DFT results

Q: What does PET-OMat-S (machine-learned potential) give for tetragonal Mg2Pd in I4/mcm, #140?
A: The formation energy is -0.54 eV per atom.

Task: estimate the vdW-DF3-opt1 result for the (101) surface of MoCuAl4 in P4/mmm (6.7 Å film) (remark: doubtful: the cells may differ in a second way, such as a distortion that only some of them made, so their differences needn't come from the stated change).
Answer: density of states within about 0.2 eV of the Fermi level 0.534 states/eV per atom

Task: estimate the r2SCAN+rVV10 result for Cl substituting for S in Ag2HgGeSTe3 in Cm (1 in 4) (remark: doubtful).
Answer: substitution energy 0.13 eV

Task: estimate the DFT (r2SCAN) result for a neutral missing indium atom (V_In) (next to 6 Ag and 2 In) in monoclinic Sr3Ag8In3 in C2/m, #12 (relative to the pure elements, supercell of 28 atoms).
Answer: formation energy 1.02 eV

In the lab, LaNbO4 (monoclinic fergusonite, C2/c) shows a band gap of 4.35 eV (powder, UV-vis diffuse reflectance).
Q: What does DFT-LDA give for LaNbO4 in Cmc21?
A: The calculated band gap is 3.04 eV.

Experimentally, Nb3In (Pm-3n) has a volume of 18.64 Å³/atom (diffraction).
Task: estimate the r2SCAN+SOC result for tetragonal Nb3In in P4/mmm, #123.
Answer: volume 18.8 Å³ per atom

Q: What does DFT (PBEsol) give for silicon on the carbon site (Si_C) in a sheet of LiCN4H2O (site fraction 1/4) (remark: doubtful: the cell isn't fully relaxed)?
A: The electron affinity is 2.16 eV.

Task: estimate the HSE12s result for the (110) surface of half-Heusler ZrIrAs in F-43m, #216 (17.2 Å thick film) (remark: doubtful: it includes the strain energy of another functional's geometry).
Answer: surface energy 1.88 J/m²

Task: estimate the HISS result for a sheet of RhTeBr in P3m1 (3 layers) (remark: doubtful).
Answer: ionization energy 5.12 eV

Q: What does DFT (r2SCAN) give for orthorhombic Pb4Ti2ZrSnO12 in Fmm2, #42 (remark: doubtful: the cell and its end members may not have kept one structure)?
A: The energy of mixing from Pb2TiSnO6 and Pb2TiZrO6 in the Pmm2 structure is -6.822 meV/atom.

Task: estimate the hybrid DFT (HSE06) result for hafnium on the zirconium site (Hf_Zr) in trigonal ZrRh3Zn2 in P-3m1, #164 (site fraction 1/6).
Answer: density of states within about 0.4 eV of the Fermi level 0.281 states/eV per atom

Q: What does DFT (r2SCAN) give for neutral antisite titanium on the gallium sublattice (Ti_Ga) in tetragonal TiRhPdGa in I-4m2, #119 (calculated in a cell of 32 atoms)?
A: The mean outward shift of the defect site's first shell of neighbours is 0.009 Å and the largest shift of a host atom is 0.042 Å.

Q: What does DFT (PBEsol) give for cubic Sc2Rh6B in Fm-3m, #225?
A: The bulk modulus is 221 GPa.

Q: What does r2SCANh give for a neutral Ga-on-Al antisite in Ga3AlP4 in I212121 (32-atom cell)?
A: The calculated widest gap near the Fermi level is 2.360 eV and the calculated gap between filled and empty levels is 2.360 eV.

Task: estimate the optB88-vdW result for neutral antisite aluminum on the magnesium sublattice (Al_Mg) (site 1 of 2) in hexagonal Mg3AlB8 in P6/mmm, #191 (relative to the pure elements, supercell of 48 atoms) (remark: doubtful: it includes the strain energy of another functional's geometry).
Answer: formation energy -0.02 eV

Task: estimate the r2SCANh result for triclinic Cu3AgNb4O12 in P1, #1.
Answer: calculated band gap 1.51 eV

Q: What does hybrid DFT (HSE06) give for MgB2GeO6 in R-3?
A: The formation energy is -2.36 eV per atom.

Task: estimate the PET-OMat-S (machine-learned potential) result for Ca3Mg3In2Ga in P-62m.
Answer: shear modulus (Hill average) 18.10 GPa, Young's modulus (Hill average) 46.42 GPa, elastic constant C11 60.91 GPa, elastic constant C12 20.75 GPa, elastic constant C13 31.55 GPa and elastic constant C33 36.67 GPa

Task: estimate the DFT (r2SCAN) result for the (110) surface of TiTcCoSn in F-43m (4.3 Å film) (remark: doubtful).
Answer: surface energy 1.87 J/m²

Q: What does PET-MAD-S 1.6 (machine-learned potential) give for tetragonal Mg2Rh3In in P4/mmm, #123?
A: The shear modulus (Hill average) is 78.12 GPa, the Young's modulus (Hill average) is 193.7 GPa, the elastic constant C11 is 221.3 GPa, the elastic constant C12 is 78.37 GPa, the elastic constant C13 is 75.17 GPa and the elastic constant C33 is 217.2 GPa.

Q: What does DFT (PBEsol) give for neutral antisite molybdenum on the titanium sublattice (Mo_Ti) (12-fold site) in orthorhombic Ti3WMo2B4 in Amm2, #38 (calculated in a cell of 30 atoms)?
A: The density of states within about 0.4 eV of the Fermi level is 0.350 states/eV per atom.

Q: What does DFT (r2SCAN) give for BaSiTe3 in P-1?
A: The electron effective mass is 0.70 electron masses.

Q: What does r2SCAN+D3(BJ) give for an ultrathin sheet of monoclinic HfSn2S2Se4 in C2/m, #12 (2-layer-thick film)?
A: The cleavage energy is 0.31 J/m².

Task: estimate the N12 result for trigonal HfTaS2Te2 in P3m1, #156.
Answer: density of states within about 0.4 eV of the Fermi level 0.452 states/eV per atom